DFT results

At the r2SCAN+rVV10 level, antiperovskite Sr3SnO (space group Pm-3m) shows a pressure coefficient dω/dp of the highest optical phonon of 10.2 cm-1/GPa, a mode gamma of the highest-energy phonon of 1.98, a lowest mode Grüneisen constant from 50 cm-1 upwards of 0.5 and an elastic bulk modulus of 50 GPa. Experimentally, NbP (I41md) has a bulk modulus of 207 GPa (synchrotron XRD in a diamond anvil cell). According to DFT-r2SCAN, NbP (space group No. 187) has a pressure coefficient dω/dp of the highest optical phonon of 2.4 cm-1/GPa, a mode gamma of the highest-energy phonon of 1.20, a lowest mode Grüneisen constant from 50 cm-1 upwards of 1.2 and an elastic bulk modulus of 187 GPa. At the DFT-r2SCAN level, arsenopyrite-type RuSbS shows a pressure coefficient dω/dp of the highest optical phonon of 4.7 cm-1/GPa, a mode gamma of the highest-energy phonon of 1.64, a lowest mode Grüneisen constant from 50 cm-1 upwards of 0.6 and an elastic bulk modulus of 143 GPa. According to DFT-r2SCAN, Ti5Ga3 (space group No. 140) has a pressure coefficient dω/dp of the highest optical phonon of 4.4 cm-1/GPa, a mode gamma of the highest-energy phonon of 1.75, a lowest mode Grüneisen constant from 50 cm-1 upwards of 0.4 and an elastic bulk modulus of 123 GPa. At the r2SCAN+rVV10 level, LaAs2 (space group No. 14) shows a pressure coefficient dω/dp of the highest optical phonon of 2.7 cm-1/GPa, a mode gamma of the highest-energy phonon of 0.79, a lowest mode Grüneisen constant from 50 cm-1 upwards of 0.0 and an elastic bulk modulus of 68 GPa. At the r2SCAN+U level, AlWO4 (space group No. 12) shows a pressure coefficient dω/dp of the highest optical phonon of 4.7 cm-1/GPa, a mode gamma of the highest-energy phonon of 1.37, a lowest mode Grüneisen constant from 50 cm-1 upwards of -4.1 and an elastic bulk modulus of 263 GPa. At the r2SCAN+rVV10 level, Ge8Te7Se (space group No. 160) shows a pressure coefficient dω/dp of the highest optical phonon of 1.0 cm-1/GPa, a mode gamma of the highest-energy phonon of 0.17, a lowest mode Grüneisen constant from 50 cm-1 upwards of -1.1 and an elastic bulk modulus of 34 GPa. In experiments on ScF3 (Pm-3m), the bulk modulus is 60 GPa (powder, high-pressure diffraction in silicone oil). At the DFT-r2SCAN level, ScF3 (space group Pm-3m) shows a pressure coefficient dω/dp of the highest optical phonon of 15.2 cm-1/GPa, a mode gamma of the highest-energy phonon of 3.20, a lowest mode Grüneisen constant from 50 cm-1 upwards of -2.8 and an elastic bulk modulus of 99 GPa. At the DFT-r2SCAN level, TiPdGe (space group No. 189) shows a pressure coefficient dω/dp of the highest optical phonon of 3.1 cm-1/GPa, a mode gamma of the highest-energy phonon of 1.97, a lowest mode Grüneisen constant from 50 cm-1 upwards of 1.7 and an elastic bulk modulus of 162 GPa. According to DFT-r2SCAN, Bi6RuO12 (space group P-1) has a pressure coefficient dω/dp of the highest optical phonon of 1.3 cm-1/GPa, a mode gamma of the highest-energy phonon of 0.16, a lowest mode Grüneisen constant from 50 cm-1 upwards of -0.69 and an elastic bulk modulus of 79 GPa. According to DFT-r2SCAN, MgHgS2 (space group No. 156) has a pressure coefficient dω/dp of the highest optical phonon of 10.6 cm-1/GPa, a mode gamma of the highest-energy phonon of 1.90, a lowest mode Grüneisen constant from 50 cm-1 upwards of 1.02 and an elastic bulk modulus of 59 GPa. At the DFT-r2SCAN level, A15 Ti3Ir shows a pressure coefficient dω/dp of the highest optical phonon of 1.6 cm-1/GPa, a mode gamma of the highest-energy phonon of 0.85, a lowest mode Grüneisen constant from 50 cm-1 upwards of 0.85 and an elastic bulk modulus of 176 GPa.